Calculations on TaW2 [Fd-3m] with HSE06 yield a theoretical band gap of 0.0 eV.

With WC, we obtain for fcc Cu a theoretical band gap of 0.0 eV. As measured, Cu (Fm-3m) has a band gap of 0 eV (a metal, no gap).

Calculations on Mg4ZnSe5 [R-3m, rhombohedral] with r²SCAN yield a theoretical minimum direct band gap of 1.944 eV.

With PET-OMat-S (machine-learned potential), we obtain for Mo5WRu4 [P4/mmm, tetragonal] a softest optical mode frequency at q = 0 (negative if unstable) of -53.41 cm⁻¹.

With PET-OMat-S (machine-learned potential), we obtain for Ag2IrBr6 [Fm-3m, cubic] a softest optical mode frequency at q = 0 (negative if unstable) of -83.13 cm⁻¹.

Calculations on bcc Fe [Im-3m, cubic] (uniaxial [111] strain of -1.6%) with WC yield a magnetization M of 2.1 Bohr magnetons per atom. In the lab, unstrained Fe (Im-3m) shows a saturation moment per atom of 2.22 μB (bulk).

With LDA, we obtain for PbLiSeF [P4/nmm, tetragonal] an elastic stiffness c13 of 45.16 GPa, an elastic stiffness c33 of 70.98 GPa, an elastic stiffness c44 of 31.91 GPa, a polycrystalline Poisson's ratio ν (Hill average) of 0.298, an isotropic aggregate VP of 3.704 km/s and an aggregate shear-wave velocity VS of 1.985 km/s.

With PBEsol, we obtain for EuPd5 [P6/mmm, hexagonal] ((0001) in-plane biaxial strain of -0.5%) a theoretical band gap of 0.0 eV.

Calculations on Ti6CrMn5 [Cmmm, orthorhombic] with PBEsol (remark: without LO-TO splitting) yield an ω_max(Γ) of 316 cm⁻¹.

With r²SCAN+rVV10, we obtain for Ge2SiC [R-3m, rhombohedral] (under an applied pressure of 0.5 GPa) a volume per atom of 18 Å^3/atom.

With SCAN, we obtain for SrTaNO2 [P4mm] a me* of 0.52 m_e.

Calculations on TaAg2Al5 [I4/mmm] with r²SCAN yield an elastic stiffness c33 of 121.0 GPa, an elastic stiffness c44 of 57.69 GPa, a polycrystalline Poisson's ratio ν (Hill average) of 0.263, an isotropic aggregate VP of 5.163 km/s, an aggregate shear-wave velocity VS of 2.927 km/s and a Debye temperature from elastic constants of 382.5 K.

With mTASK, we obtain for C3H6S [P2_1/c, monoclinic] (remark: doubtful) a me* of 5.56 m_e.

Calculations on PtCu [Pmmn, orthorhombic] with r²SCAN yield a unit cell dimension a of 2.751 angstrom, a lattice parameter b of 4.553 angstrom, a length of lattice vector c of 4.406 angstrom, a theoretical density of 15.57 g cm⁻³, an average nearest-neighbor distance of 2.590 angstrom and a minimum nearest-neighbour distance for Pt of 2.590 angstrom. Measurements on PtCu (hongshiite, R-3m) find a density of 15.75 g/cm³.

With r²SCAN+rVV10, we obtain for Au9Zn2Cu [Cmmm, orthorhombic] (remark: doubtful: it includes the strain energy of another functional's geometry) a ΔEf of -0.1 eV/atom.

With rev-vdW-DF2, we obtain for Ti4SeTe7 [P3m1, trigonal] a ΔEf of -0.7 eV/atom.

With r²SCAN, we obtain for MgIn2SiN4 [I-42m, tetragonal] a bulk modulus B0 of 161 GPa.

With LDA, we obtain for FeCo5Al4 [P4/mmm, tetragonal] (under an applied pressure of 20 GPa) a density of states N(E) averaged over approximately EF ± 0.2 eV of 0.469 states/eV per atom, a spin polarization ratio near the Fermi energy of -13.11 %, a max. atomic spin moment ms of 2.572 μ_B, a magnetocrystalline anisotropy energy (MAE, easy axis positive) of 0.004 meV/atom, a magnetocrystalline anisotropy energy density (positive for an easy axis) of 0.057 MJ/m³ and an orbital part of the moment on the most strongly magnetic element of 0.062 μ_B.

With HSEsol, we obtain for GeSe3 [P2_1/m, monoclinic] a theoretical band gap of 0.2 eV. Experiment gives GeSe3 (amorphous) an optical gap of 2.04 eV (film, evaporated, as-deposited, Tauc plot).

With PBEsol, we obtain for Ga2Al4P3Sb3 [P-4m2, tetragonal] a volume per atom of 24 Å^3/atom.

With HSE06, we obtain for V4CuAgGa2 [Pm, monoclinic] a density of states N(E) averaged over approximately EF ± 0.2 eV of 0.345 states/eV per atom.

With r²SCAN, we obtain for Hf6Co4Cu5Au [Amm2, orthorhombic] (under an applied pressure of 8 GPa) a volume per atom of 15 Å^3/atom.

With B1WC, we obtain for C2H10BN [P2_1/c, monoclinic] a theoretical minimum direct band gap of 7.728 eV.

With HSE06, we obtain for LaPtGa2 [Cmmm, orthorhombic] ((010) in-plane biaxial strain of -4.5%) a theoretical band gap of 0.0 eV.

Calculations on Ca4PdO6 [R-3c, rhombohedral] with PBEsol (remark: doubtful) yield a hole effective mass (harmonic mean over directions) of 1.801 m_e.

With rVV10, we obtain for C18H10Br2N2 [P2_1/c, monoclinic] (remark: doubtful) a me* of 4.10 m_e.

Calculations on CuNi4Al5 [P3m1, trigonal] (under an applied pressure of 2 GPa) with r²SCAN+rVV10 yield a volume per atom of 12 Å^3/atom.

With vdW-DF2, we obtain for TiV2CrC4 [R3m, rhombohedral] ((0001) in-plane biaxial strain of +1.5%) a theoretical band gap of 0.0 eV.

Calculations on NaAg2AlH6 [Fm-3m, cubic] with PBEsol+D3(BJ) (remark: doubtful: it includes the strain energy of another functional's geometry) yield a ΔEf of 0.4 eV/atom.

With HISS, we obtain for Au2CuIn [I4/mmm, tetragonal] a density of states N(E) averaged over approximately EF ± 0.2 eV of 0.214 states/eV per atom and an average Fermi velocity of 16.93 10⁵ m/s.

With r²SCAN, we obtain for BaCuO6I [P-31m, trigonal] a volume per atom of 16 Å^3/atom.

Calculations on V5MnFe4 [P4/mmm] (+3% biaxial strain in the (001) plane) with MGGAC (remark: doubtful) yield a density of states N(E) averaged over approximately EF ± 0.2 eV of 0.873 states/eV per atom, a spin polarization ratio near the Fermi energy of 30.49 % and a max. atomic spin moment ms of 2.176 μ_B.